trigonal K4SbTaO6 (P3), ε_[0001] = -3%, uniaxial | PBE (remark: without LO-TO splitting) | highest-frequency Γ mode without LO–TO splitting 768 cm⁻¹
tetragonal Sn2PbBaO6 (P4/mmm), ε_[110] = +0.8%, uniaxial | MACE-MPA-0 (machine-learned potential) | cell volume per atom 14.4 Å^3/atom
HgAgBrI (P3m1) | revTPSS (remark: doubtful) | DOS within ~0.4 eV of E_F 0.522 states/eV per atom
GeBiInSe4 (I-4m2) | PBEsol | cell volume per atom 25.8 Å^3/atom
trigonal SnMg2Se3 (P-3m1) | PBE | lowest ω_opt(Γ) (< 0 if imaginary) 60.91 cm⁻¹
rhombohedral Sc3BiSe2Te4 (R3m) | rev-vdW-DF2 | cell volume per atom 28.9 Å^3/atom
orthorhombic Nb5TaN6 (Pmm2), ε_[100] = -2%, uniaxial | PBE | energy difference ΔE with respect to the unstrained lattice 7.411 meV/atom | uniaxial normal stress (compression negative) -10.66 GPa
orthorhombic TiGeSi (Fdd2), 1.5 GPa | PBEsol | DOS within ~0.2 eV of E_F 0.369 states/eV per atom
orthorhombic Ag3Sb (Pmm2), (001) plane strained biaxially by -0.5% | PBEsol | distance from antimony to the furthest atom in its first coordination sphere 3.137 Å | relative change in the (001) interplanar spacing 0.626 %
orthorhombic TaAlO4 (Cmmm), strained +5.4% in shear between [100] and [001] | PBE | energy difference ΔE with respect to the unstrained lattice 10.14 meV/atom | shearing stress (τ) 5.668 GPa
CoAgCu2Al6 (P3m1), +1.6% uniaxial strain along [0001] | PBEsol (remark: doubtful) | energy difference ΔE with respect to the unstrained lattice 2.834 meV/atom
rhombohedral Al10CoTa (R-3), (0001) plane strained biaxially by -2.4% | PET-MAD-S 1.6 (machine-learned potential) | cell volume per atom 14.5 Å^3/atom
tetragonal AlWMo (I4mm) | PET-OMat-S (machine-learned potential) | cell volume per atom 15.7 Å^3/atom
trigonal ordered In0.75Ga0.25Se (P3m1), ε_[1-100] = +1.2%, uniaxial | HSE06@PBE | computed E_gap 0.86 eV
Pb2SeS (P-4m2) | r2SCAN | density 5.746 g/cc | average nearest-neighbor distance 2.886 Å | unit cell dimension a 4.772 Å | c 6.669 Å | avg. NN distance at the Pb site (4 neighbors) 2.912 Å
MnFePd3Ni3 (Pmmm), at 3 GPa | PBEsol | cell volume per atom 12.4 Å^3/atom
rhombohedral CGe2Si7 (R3m) | PET-OMat-S (machine-learned potential) | enthalpy of formation 0.21 eV atom⁻¹
orthorhombic PbCsCl3 (Pnma) | PBEsol | enthalpy of formation -1.57 eV atom⁻¹
hexagonal Co3N | PBE (remark: doubtful) | density 8.146 g/cc; vs lab value: Co3N (hexagonal close-packed): density = 7.92 g/cm³
tetragonal RuZrPb2O6 (P4mm), 7.5 GPa | PBEsol (remark: doubtful) | maximum atom-resolved spin moment 0.639 Bohr magnetons
orthorhombic Co3NiSi8 (Cmmm) | GFN1-xTB (tight binding) | cell volume per atom 13.9 Å^3/atom
trigonal NiNa2O2 (P-3m1) | PBEsol | cell volume per atom 13.6 Å^3/atom; vs lab value: NiNa2O2 (Cmc21): volume = 11.84 Å³/atom (diffraction)
tetragonal ordered Ca0.5Sr0.5HfO3 (P4/mmm), 2.5 GPa | PBEsol | volume change -1.381 %
rock-salt AlAs (Fm-3m) | PBE+D3(BJ) | B_0 90 GPa; vs lab value: AlAs (F-43m): bulk modulus = 74 GPa (X-ray diffraction in a diamond anvil cell)